Calculated properties

Compound  Symmetry  Case  expt.  Method  Result
D022 VNi3  I4/mmm  +1.6% uniaxial strain along [001], other dimensions held  -  HSE06 hybrid DFT  density of states within about 0.2 eV of the Fermi level 0.367 states/eV per atom; mean Fermi velocity 4.483 10⁵ m/s; energy relative to the unstrained cell 2.928 meV/atom; uniaxial stress, positive in tension 5.424 GPa
MnPtCu2  I4/mmm  -  -  r2SCAN meta-GGA  density of states within about 0.2 eV of the Fermi level 0.340 states/eV per atom; mean Fermi velocity 7.095 10⁵ m/s; spin polarisation near the Fermi level -21.43 %; largest spin moment on one atom 4.078 μB
Ba7CaO8  P-6m2, hexagonal  -  -  DFT (PBEsol)  volume 19 Å³ per atom
Al5N2P2As  R3m, rhombohedral  uniaxially strained by -2% along [1-100]  -  optB88-vdW  density of states within about 0.2 eV of the Fermi level 0.044 states/eV per atom
CaGa3Al4  P4/mmm, tetragonal  -  -  HSE06 hybrid DFT  density of states within about 0.2 eV of the Fermi level 0.249 states/eV per atom
Mg6AgGa  I4/mmm, tetragonal  -  -  SevenNet-0 (machine-learned potential)  shear modulus (Hill average) 9.16 GPa; Young's modulus (Hill average) 25.63 GPa; elastic constant C11 58.58 GPa; elastic constant C12 29.03 GPa; elastic constant C13 39.39 GPa; elastic constant C33 45.71 GPa
Na2BeGeSe3S  P1, triclinic  -  -  DFT (PBEsol)  energy of formation -0.8 eV per atom
Zr2VZn  P4/mmm, tetragonal  -  -  HISS+SOC  calculated band gap 0.0 eV
Ca4SeTe3  R3m  -  -  r2SCAN meta-GGA  energy of formation -1.7 eV per atom
WFe4  I4/mmm, tetragonal  -  -  r2SCAN meta-GGA  lowest optical phonon at the zone centre (negative if imaginary) 132.6 cm⁻¹
LaCuGa3  Fmm2  -  LaCuGa3 (I4mm): volume 19.17 Å³/atom (293 K, diffraction)  SG4  volume 19 Å³ per atom
CsClF2  Pnnm  -  -  DFT (PBEsol)  volume 26 Å³ per atom
CsCl-type CoFe  -  -  -  DFT (PBEsol)  energy of formation 0.0 eV per atom
La4Se3SCl4  Pm, monoclinic  biaxial ε∥ = +2.4%, (001) plane  -  PET-OMat-S (machine-learned potential)  volume 26 Å³ per atom
MgIn2SnAs4  I-42m, tetragonal  P = 0.5 GPa  -  r2SCAN meta-GGA  volume 28 Å³ per atom
Mo3S2Te4  P3m1, trigonal  -  -  rVV10  volume 24 Å³ per atom
rhombohedral BiAlO3  R3c, rhombohedral  -  -  DD-RSH-CAM  calculated band gap 4.8 eV
MgGa2PbN4  I-42m, tetragonal  -  -  LC-ωPBE  calculated smallest direct gap 6.522 eV
4H-SnS2  P63mc, hexagonal  P = 4.5 GPa  SnS2 (CdI2 type, P-3m1) at ambient pressure: smallest direct gap 2.88 eV (single crystal, forbidden direct transitions, optical absorption)  r2SCAN0  calculated smallest direct gap 3.132 eV
ZrRhPt  P63/mmc, hexagonal  fixed TiRhPt cell  -  r2SCAN meta-GGA  resistivity at 300 K 26 μΩ cm
Ba4MgTe5  R-3m, rhombohedral  -  -  r2SCAN meta-GGA  lowest optical phonon at the zone centre (negative if imaginary) 32.39 cm⁻¹; mean electronic relative permittivity 5.834; long-wavelength refractive index (mean over directions) 2.415; birefringence (extraordinary less ordinary index) 0.003
SnO2  Pnma, orthorhombic  -  SnO2 (phase not stated): band gap 3.6 eV (macroscopic bulk)  HSE06 hybrid DFT  calculated band gap 2.8 eV
Nb2Ru4Mo3  P-3m1, trigonal  -  -  PET-OMAD-S (machine-learned potential)  bulk modulus 244 GPa
MoPdNi4  F-43m  -  -  PBEsol+DMFT  largest lasting moment of a d shell in the paramagnet 0.138 μB; largest instantaneous moment of a d shell 1.846 μB; mass enhancement of the quasiparticles 1.601